DFT results

1. Ca2Cu2Zn [Immm], (100) surface: PBEsol work function Φ 2.40 eV
2. MgMnTeO6 [P312]: r2SCAN+U magnetic moment 0.00 μB per atom
3. Ti3GeO8 [P-4m2]: an optimally tuned hybrid (PBE-based, with a spin-orbit correction) calculated difference between the minimum direct gap and the fundamental gap with the optimally tuned hybrid functional 0.35 eV
4. Y4Ag2Sb [I-42d], (100) face: r2SCAN+rVV10 surface energy γ 1.16 J m⁻²
5. (AsF5)15(COF4) [Cm]: rev-vdW-DF2 ρ 3.02 g/cm^3, decomposition energy ΔEd (compound minus competing phases) 21 meV atom⁻¹
6. Ga15AlHfSn7O40 [P1], (02-1) face: r2SCAN surface energy γ 1.09 J m⁻²
7. RbAgZrSeS2 [P21/m]: r2SCAN magnetic moment 0.00 μB per atom
8. LiZn2Al2AsS4 [C2]: HSE06 calculated direct gap Eg^dir 3.73 eV
9. GaAlTe2 [Cm]: optB86b-vdW ΔHf -0.36 eV per atom
10. Rb2Na [P63/mmc], (10-10) face, same orientation, cut at a different position: r2SCAN+rVV10 work function Φ 2.16 eV
11. BiZr7W16O64 [P1]: r2SCAN ΔHf -2.56 eV per atom
12. Ti2Os3Ge [P-3m1], (10-13) face: r2SCAN surface energy γ 2.85 J m⁻²
13. CuBe2AlTe4 [Pmn21]: r2SCAN+rVV10 ρ 5.21 g/cm^3, decomposition energy ΔEd (compound minus competing phases) 20 meV atom⁻¹, cohesion energy 3.62 eV per atom
14. PbIn15O24 [P1]: HSE06 ΔHf -1.57 eV per atom
15. Pt3Sn5 [I4/m]: r2SCAN magnetic moment 0.00 μB per atom
16. Ag4Ru4O13 [R-3m], (0001) face: r2SCAN surface energy γ 0.95 J m⁻²
17. GdZn7Ni12O31N [P1]: r2SCAN+U ρ 5.86 g/cm^3, decomposition energy ΔEd (compound minus competing phases) 207 meV atom⁻¹
18. AcTiO3 [I4/mcm]: r2SCAN (remark: the magnetic order is undecided) magnetic moment 0.00 μB per atom
19. calcium metavanadate [C2/m]: r2SCAN incompressibility 34 GPa; vs expt.: bulk modulus 49.1 GPa (powder, high-pressure synchrotron X-ray diffraction)
20. Ni2CuAl [I4/mmm], (112) face: RPBE energy of oxygen adsorption with the revised Perdew–Burke–Ernzerhof (RPBE) functional -0.11 eV, energy of carbon adsorption with the revised Perdew–Burke–Ernzerhof (RPBE) functional 2.56 eV, carbon adsorption energy minus oxygen adsorption energy calculated with the RPBE functional 2.67 eV
21. NiCuZn2 [I4/mmm]: r2SCAN ΔHf -0.17 eV per atom
22. Ba27O26(O2) [I4/mmm]: r2SCAN ρ 5.95 g/cm^3, decomposition energy ΔEd (compound minus competing phases) 5 meV atom⁻¹, cohesion energy 5.16 eV per atom
23. Zr2TaWC4 [P63/mmc], (10-12) surface: r2SCAN (remark: perhaps lowered by a distortion) surface energy γ 2.50 J m⁻²
24. Ni4CuGa3 [Im-3m]: r2SCAN ΔHf -0.29 eV per atom